monoclinic MnTi3O7 [P2_1/m] | PBE+U | mean atomic volume 12.0 Å^3/atom
Pt2Pd2GeSi3 [Pm] | r²SCAN+rVV10 | DOS within ~0.2 eV of E_F 0.229 states/eV per atom
monoclinic ordered Sn0.5Si0.5O2 [Cc], -1.5% uniaxial strain parallel to [100] | HSE06@PBE | calculated energy band gap 4.52 eV
ZrPbPBr, 2D sheet, +0.8% equibiaxial in-plane strain | DFT-PBE | workfunction 4.17 eV
tetragonal RhCoAl2 [P4/mmm] | DFT (r2SCAN) | DOS within ~0.2 eV of E_F 0.260 states/eV per atom | ⟨v_F⟩ 4.865 10⁵ m/s | spin polarization around the Fermi energy 49.95 % | maximum local spin moment 0.582 μ_B
Ni [Fm-3m], +0.8% biaxial strain in the (111) plane | EAM (force field) | total energy per atom referenced to zero strain 1.634 meV per atom | mean biaxial stress (tension positive) 2.931 GPa
monoclinic Y2HfSiO7 [Cm] | LAK | electron effective mass 0.49 mₑ
Mg2Zn3O5 [R3m], at 4 GPa | vdW-DF2 | hole effective mass m_h* harmonically averaged over directions 0.871 mₑ
wurtzite InSb, -1.5% uniaxial strain parallel to [1-100] | DFT (LDA) (remark: doubtful: differences from other cells or methods may come from unequal k-meshes, smearings or other settings; without LO-TO splitting) | top zone-centre optical mode 189 1/cm; vs expt.: unstrained InSb (F-43m): highest zone-centre phonon 184.8 cm⁻¹
tetragonal HfZr2TiO8 [I-4], +2% uniaxial strain parallel to [110] | DFT-PBEsol | mean atomic volume 10.9 Å^3/atom
tetragonal KNaNiF4 [I4mm], +1% uniaxial strain parallel to [110] | DFT-PBEsol | maximum local spin moment 1.706 μ_B | total energy per atom referenced to zero strain 0.174 meV per atom | uniaxial tensile stress (negative in compression) 0.569 GPa
CuAu-ordered GaSb0.5As0.5 | DFT (r2SCAN) | mean atomic volume 25.7 Å^3/atom